{"formula": "orthorhombic intermetallic Ir₂Co(100) surface", "sg": "#71", "case": "slab thickness = 5.3 Å", "xc": "PBE", "remark": "doubtful", "net spin moment [μ_B/atom]": 0.65}
{"formula": "orthorhombic intermetallic ZrGa₂", "sg": "#65", "xc": "PBEsol", "DOS near E_F (about ±0.4 eV) [states/eV per atom]": 0.357}
{"formula": "orthorhombic BPC₂(110) surface", "sg": "#17", "case": "slab thickness = 5.7 Å", "xc": "vdW-DF-cx", "ionization energy [eV]": 4.81}
{"formula": "rhombohedral ScAlO₃ (scandium aluminate)", "sg": "#148", "case": "(112̄0) face, slab thickness = 10.0 Å", "xc": "r2SCAN", "γ_surf [J m⁻²]": 1.67}
{"formula": "monoclinic intermetallic Fe₃Co₂Pt", "sg": "#10", "xc": "EAM (force field)", "remark": "without LO-TO splitting", "ω_max(Γ) [1/cm]": 312}
{"formula": "rock-salt HfN", "sg": "Fm-3m", "case": "neutral N interstitial, 32-atom cell", "xc": "PBEsol", "largest displacement of a host atom [Å]": 0.309}
{"formula": "Hf6CN5", "sg": "C2/m", "xc": "PET-OMat-S (machine-learned potential)", "lowest optical-branch frequency at the BZ center (negative for an imaginary mode) [1/cm]": 103.6}
{"formula": "hexagonal platinum silicide Pt₂Si₃", "sg": "#194", "case": "point defect v_{Pt}⁰, 30 atoms per supercell", "xc": "r2SCAN", "DOS near E_F (about ±0.4 eV) [states/eV per atom]": 0.226}
{"formula": "rhombohedral indium aluminum gallium oxide In₂AlGaO₆", "sg": "#146", "case": "point defect Pb_{Al}, 1 of 4 replaced", "xc": "r2SCAN+D3(BJ)", "net spin magnetisation per cell [μB]": 0.926, "highest spin moment of any atom [μB]": 0.225}
{"formula": "α-quartz beryllium fluoride(0001) surface", "case": "slab thickness = 10.6 Å", "xc": "r2SCAN", "ionization energy [eV]": 10.16}
{"formula": "double perovskite LiLa₂TaO₆", "xc": "PBEsol", "a-axis length [Å]": 5.584, "unit-cell parameter b [Å]": 5.759, "length of lattice vector c [Å]": 9.645, "mass per unit volume [g/cm³]": 7.339, "average nearest-neighbor distance ⟨d_NN⟩ [Å]": 2.079, "conventional unit cell angle β [°]": 125.0, "measured": "a = 5.621, b = 5.776 Å (powder X-ray diffraction, on the paper's own axes)"}
{"formula": "monoclinic PtSSe", "sg": "#12", "case": "point defect Br_{S}, 1 of 12 replaced", "xc": "SevenNet-0 (machine-learned potential)", "remark": "doubtful: it includes the strain energy of another functional's geometry", "substitution energy E_sub [eV]": 0.08}